First-principles data

compound  space group  case  method  remark  result  experimental value
rhombohedral scandium sesquisulfide  R-3c  -  HSE  -  ΔE_f -2.14 eV atom⁻¹  Sc2S3 (Fddd): formation enthalpy -1171.5 kJ/mol (298 K)
NaMn3O6  C2/m  -  GGA-PBEsol  -  highest spin magnetic moment among all atomic sites 2.326 Bohr magnetons  -
monoclinic Pb3BiRu2  C2/m  -  r²SCAN  -  ΔE_f 0.22 eV atom⁻¹  -
delafossite silver aluminum oxide  R-3m  -  HSE  -  theoretical maximum gap around the Fermi energy 2.828 eV; theoretical ε(lowest unoccupied) − ε(highest occupied) 2.828 eV  band gap 3.2 eV (3-layer polytype, powder, diffuse reflectance)
tetragonal Al3Ni2Mn  P4/mmm  (110) surface, thickness t = 7.9 Å  HSE12  doubtful: it includes the strain energy of another functional's geometry  surface energy 1.54 J/m²  -
orthorhombic Ag4Zr  Immm  (001) surface, thickness t = 14.5 Å  vdW-DF-cx  -  N(E) within ~0.2 eV of E_F 0.478 states/eV per atom  -
tetragonal Ga2AuPd2  P4/mbm  -  GGA-PBEsol  without LO-TO splitting  highest optical phonon frequency at Γ 245 cm⁻¹  -
tetragonal potassium tetrafluoroargentate  I4/mcm  O replacing F (O_F), doped with 12.5% oxygen  PBEsol+SOC  -  total spin magnetic moment of the cell 0.998 Bohr magnetons; highest spin magnetic moment among all atomic sites 0.737 Bohr magnetons; largest absolute orbital contribution to an atom's magnetic moment 0.021 Bohr magnetons  -
In5As2Sb3  Imm2  (010) surface, 11.2 Å film  HSE  -  theoretical smallest valence-to-conduction band gap at the same k-point 0.950 eV  bulk InAs0.4Sb0.6 (alloy, F-43m): optical gap 0.1 eV (298 K, approximate composition of gap minimum; may be raised by Moss-Burstein shift, optical absorption)
monoclinic Sc4PSe2S  P2/m  Cl replacing S (Cl_S), 1/4 substitution  r²SCAN+SOC  -  N(E) within ~0.4 eV of E_F 0.471 states/eV per atom  -
trigonal Ge3Zr2TiO9  P3  Ga replacing Ge (Ga_Ge) (site 2 of 3), 1/9 substitution  HISS  -  theoretical maximum gap around the Fermi energy 2.578 eV; theoretical ε(lowest unoccupied) − ε(highest occupied) 2.578 eV; total spin magnetic moment of the cell 1 Bohr magnetons; highest spin magnetic moment among all atomic sites 0.228 Bohr magnetons  -
MgBe2P2  P-3m1  (11-20) surface, 12.7 Å film  PBEsol+D3(BJ)  -  VBM depth below vacuum 4.69 eV  -
hexagonal LaC8  P6/mmm  (10-10) surface, thickness t = 8.6 Å  r²SCAN  -  theoretical band gap 0.00 eV  -
tetragonal PtRu3GeSi3  P4mm  (110) surface, thickness t = 8.5 Å  r²SCAN+SOC  doubtful: it includes the strain energy of another functional's geometry  surface energy 0.93 J/m²  -
Sr2YRh4Sb3  P-4m2  neutral Sr interstitial, 30-atom cell  HISS  doubtful: the average over energy may be far from the value at the Fermi level itself, and can even change the other way  N(E) within ~0.4 eV of E_F 0.377 states/eV per atom  -
Ni6InSn  P-6m2  neutral C interstitial, 24-atom cell  HSE  -  N(E) within ~0.4 eV of E_F 0.372 states/eV per atom  -
tetragonal MnBaPF  P4/nmm  neutral F vacancy defect (Vac_F), 32-site supercell  GGA-PBEsol  -  N(E) within ~0.4 eV of E_F 0.640 states/eV per atom; total spin magnetic moment of the cell 9.305 Bohr magnetons; highest spin magnetic moment among all atomic sites 1.330 Bohr magnetons  -
Ca3InN3  P63/m  (0001) surface, 7.5 Å film  rMS-RPBEl  -  VBM depth below vacuum 3.77 eV  -
trigonal Al2Co3Hf  P-3m1  Zn replacing Co (Zn_Co) (next to 4 Al and 4 Hf), 1/18 substitution  PET-OMat-S (machine-learned potential)  -  substitution energy E_sub 1.15 eV  -
YScIn2N4  P21/m  Sr substituting for Y, 1 in 4  r²SCAN  -  theoretical maximum gap around the Fermi energy 1.478 eV; theoretical ε(lowest unoccupied) − ε(highest occupied) 0.000 eV  -
layered perovskite SRO214  I4/mmm  Fe replacing Ru (Fe_Ru), 1/5 substitution  r²SCAN  doubtful: the average over energy may be far from the value at the Fermi level itself, and can even change the other way  spin polarization ratio near the Fermi energy -90.00 %  -
monoclinic Cd5S2SeTe2  Cm  -  GGA-PBEsol  -  atomic volume 28.9 A^3/atom  -
Y4ZnN3  P63/mmc  neutral H interstitial, 48-atom cell  r²SCAN+rVV10  -  N(E) within ~0.4 eV of E_F 0.375 states/eV per atom  -
tetragonal perovskite strontium hafnium oxide  -  Te replacing Hf (Te_Hf), doped with 25% tellurium  HSE  doubtful: the cell's symmetry or starting geometry may have kept it from a lower structure  theoretical maximum gap around the Fermi energy 3.308 eV; theoretical ε(lowest unoccupied) − ε(highest occupied) 3.308 eV  undoped SrHfO3 (cubic perovskite, Pm-3m): band gap 6.1 eV